First-principles data

Crystal & Space group & Case & observed & Method & Remark & Result \\
\hline
tetragonal Al$_5$P$_4$As & I-4m2, no. 119 & - & - & DFT (r2SCAN) & - & ΔE$_f$ -0.7 eV per atom \\
PbHg4Se5 & Imm2 & - & - & DFT-PBEsol & - & theoretical band gap 0.5 eV \\
cubic BiAgCs$_2$Cl$_6$ & - & - & - & DFT (LDA) & doubtful: it includes the strain energy of another functional's geometry & ΔE$_f$ -1.5 eV per atom \\
Ta5Si & P2/m & - & - & DFT-PBEsol & - & density of states within about 0.4 eV of the Fermi energy 0.813 states/eV per atom \\
tetragonal Cu$_2$PtMn & I4/mmm, no. 139 & +3% uniaxial strain parallel to [110] & - & PET-OMat-S (machine-learned potential) & - & cell volume per atom 14 A^3/atom \\
RuGa2 & Fddd & +0.75% biaxial strain in the (001) plane & unstrained RuGa2 (Fddd): band gap = 0.42 eV & hybrid DFT (HSE06) & - & theoretical band gap 0.7 eV \\
monoclinic Li$_3$H$_3$As$_2$ & Pm, no. 6 & - & - & DFT (r2SCAN) & - & crystal density 2.251 g/cc; mean nearest-neighbour distance 1.866 Å; unit cell dimension a 4.833 Å; b-axis length 4.464 Å; c-axis length 5.940 Å; lattice angle β of the conventional cell 91.61 deg \\
orthorhombic Ga$_4$PAsSb$_2$ & Pmm2, no. 25 & +0.75% uniaxial strain parallel to [010] & - & DFT (r2SCAN) & - & cell volume per atom 25 A^3/atom \\
hexagonal VZrTaN$_3$ & P-6, no. 174 & - & - & r2SCAN+SOC & - & cell volume per atom 11 A^3/atom \\
orthorhombic Ir$_5$Ru & Cmmm, no. 65 & biaxially strained by +1% in the (001) plane & - & DFT (r2SCAN) & - & largest Ru–ligand distance in the first coordination shell 2.717 Å; relative change in the (001) interplanar spacing -0.782 % \\
orthorhombic Al$_2$GaAs$_3$ & Immm, no. 71 & - & - & DFT (r2SCAN) & without LO-TO splitting & top zone-centre optical mode 239 1/cm \\
MgAs2 & I4122 & - & - & mBEEF & - & ΔE$_f$ -0.4 eV per atom \\
Cu3Au-type Cu$_3$Pt & - & under an applied pressure of 3 GPa & - & SCAN & - & density of states within about 0.2 eV of the Fermi energy 0.480 states/eV per atom \\
skippenite (Bi2Se2Te) & R-3m & -0.75% biaxial strain in the (0001) plane & unstrained Bi2Se2Te (rhombohedral tetradymite-type, R-3m): highest zone-centre phonon = 159 cm⁻¹ (300 K, polarised micro-Raman) & DFT (LDA) & without LO-TO splitting & top zone-centre optical mode 170 1/cm \\
monoclinic Mo$_5$Ta & P2/m, no. 10 & - & - & DFT (r2SCAN) & - & density of states within about 0.4 eV of the Fermi energy 0.491 states/eV per atom; frequency of the highest optical mode at Γ in the computed cell 274.3 1/cm \\
tetragonal Sn$_3$Si$_7$ & I-4m2, no. 119 & +3% uniaxial deformation along [110], cell otherwise fixed & - & DFT (r2SCAN) & doubtful: the average over energy may be far from the value at the Fermi level itself, and can even change the other way & density of states within about 0.2 eV of the Fermi energy 0.118 states/eV per atom \\